According to optB88-vdW, pyrite-type copper ditelluride has a N(E) within ~0.4 eV of EF of 0.621 states/eV per atom.
At the r²SCAN level, Pt8GeSi3 [C2/m, no. 12] shows a N(E) within ~0.4 eV of EF of 0.256 states/eV per atom.
According to r2SCAN+rVV10, a neutral Mg-on-Cd antisite in MgAg2Cd [Fm-3m] (32-atom cell) has a N(E) within ~0.4 eV of EF of 0.268 states/eV per atom.
At the GGA-PBEsol level, N(C) in Zr2AlC MAX phase [P63/mmc, no. 194] (1/8 substitution) shows a N(E) within ~0.4 eV of EF of 0.383 states/eV per atom.
At the AM05 level, La substituting for Th in ThSi2 [I41/amd] (10% La) shows a N(E) within ~0.4 eV of EF of 0.668 states/eV per atom.
According to LAK, V(Hf)× in HfZr2CN2 [P3m1, no. 156] (24 atoms per supercell) has a N(E) within ~0.4 eV of EF of 0.175 states/eV per atom.
Measurements on Fe2B (I4/mcm) find an ordered moment of 1.9 μB (tetragonal CuAl2-type, for Fe). According to r²SCAN, CuAl2-type diiron boride has a N(E) within ~0.4 eV of EF of 0.468 states/eV per atom, a degree of spin polarisation around EF of -45.50 % and a largest single-site spin moment (m_max) of 2.449 μB.
At the r²SCAN level, NaCl-type protactinium nitride shows a N(E) within ~0.4 eV of EF of 0.645 states/eV per atom.
At the rev-vdW-DF2 level, Zr(Ta) (3-fold site) in Ta2NbN3 [P-6, no. 174] (16.7% Zr substitution) shows a N(E) within ~0.4 eV of EF of 0.118 states/eV per atom.
According to GGA-PBEsol, F(O) (site 4 of 4) in Re3MoO12 [P4/mmm, no. 123] (1/24 substitution) has a N(E) within ~0.4 eV of EF of 0.226 states/eV per atom.
According to r²SCAN, V(Sr)× in Ca3Sr [Pm-3m, no. 221] (32 atoms per supercell) has a N(E) within ~0.4 eV of EF of 1.156 states/eV per atom.
At the LDA level, fluorite-type PtAl2 [Fm-3m] shows a N(E) within ~0.4 eV of EF of 0.390 states/eV per atom.
According to GGA-PBEsol, Ag substituting for Ir in IrCuAl4 [R-3m] (1 in 4) has a N(E) within ~0.4 eV of EF of 0.377 states/eV per atom.
At the GGA-PBEsol level, a sheet of Ta3SeS5 shows a N(E) within ~0.4 eV of EF of 0.433 states/eV per atom.
According to r²SCAN, Rh3Pb2Se2 [R-3m] has a N(E) within ~0.4 eV of EF of 0.463 states/eV per atom.
According to r²SCAN, Cu(i)× in CaCu5 [P6/mmm, no. 191] (36 atoms per supercell) has a N(E) within ~0.4 eV of EF of 0.383 states/eV per atom.
According to optB86b-vdW, W3MoTe4Se4 [Pm, no. 6] has a N(E) within ~0.4 eV of EF of 0.283 states/eV per atom.
According to r²SCAN, LaAl6 [P4/nbm, no. 125] has a N(E) within ~0.4 eV of EF of 0.249 states/eV per atom.
According to r²SCAN, V(Zr)× (site 1 of 2) in a sheet of HfZr2TaS8 (24 atoms per supercell) (remark: doubtful) has a N(E) within ~0.4 eV of EF of 0.372 states/eV per atom.
At the PBE+D3(BJ) level, Al substituting for Cd (next to 6 Se) in Cd3SSe2 [P-3m1] (1 in 12) shows a N(E) within ~0.4 eV of EF of 0.076 states/eV per atom.
According to GFN1-xTB (tight binding), Al(Ge) (site 2 of 3) in Ge3Si2C [P3m1, no. 156] (16.7% Al substitution) has a N(E) within ~0.4 eV of EF of 0.233 states/eV per atom.
At the r2SCAN+D3(BJ) level, Cd substituting for Au (5-fold site) in ThAu2Al2 [Cmme] (1 in 12) shows a N(E) within ~0.4 eV of EF of 0.353 states/eV per atom.
At the GGA-PBEsol level, Ga substituting for Li in LiFeAs [P4/nmm] (12.5% Ga) shows a N(E) within ~0.4 eV of EF of 0.583 states/eV per atom, a degree of spin polarisation around EF of -18.36 %, a M_tot per cell of 1.87 μB and a largest single-site spin moment (m_max) of 0.532 μB.
At the GGA-PBEsol level, Nb(Ti) in ZrTiNO [R3m, no. 160] (25% Nb substitution) shows a N(E) within ~0.4 eV of EF of 0.411 states/eV per atom.